Simulation summary

Crystal  Symmetry  System  Theory  Remark  Result  expt.
ScZnInO4  R3m  neutral Zn-on-In antisite, 28-atom cell  AM05  -  computed widest band gap in the vicinity of the Fermi level 2.025 eV; computed occupied-unoccupied gap 0.000 eV  -
zincblende AlSb  -  -  CHGNet 0.3.0+D3(BJ) (machine-learned potential)  -  average volume per atom 28.8 Å^3/atom  volume 28.86 Å³/atom (diffraction)
ordered HgS0.5Se0.5(11-20) slab  No. 156  8.5 Å thick  PBE  -  electron affinity (EA) 4.61 eV  -
ZrMoCN  P3m1  -  LDA  -  average volume per atom 10.7 Å^3/atom  -
wurtzite AlN(10-10) slab  No. 186  8.1 Å thick  PBEsol  -  mean nearest-neighbour (NN) spacing 1.823 angstrom; slab thickness between the outermost nuclei 6.205 angstrom; shortest interatomic contact 1.770 angstrom  -
Hf2TiC3  Immm  (001) surface, 9.6 Å film  PBE  -  electronic density of states near the Fermi level (within about 0.2 eV) 0.249 states/eV per atom  -
marcasite-type CuSe2(110) slab  -  7.9 Å thick  LDA (VWN)  doubtful: it includes the strain energy of another functional's geometry  surface energy σ 0.71 J/m^2  -
cubic VFeSb(110) slab  -  4.0 Å thick  PBEsol  doubtful  mean nearest-neighbour (NN) spacing 2.216 angstrom; slab thickness between the outermost nuclei 2.664 angstrom; shortest interatomic contact 2.050 angstrom  -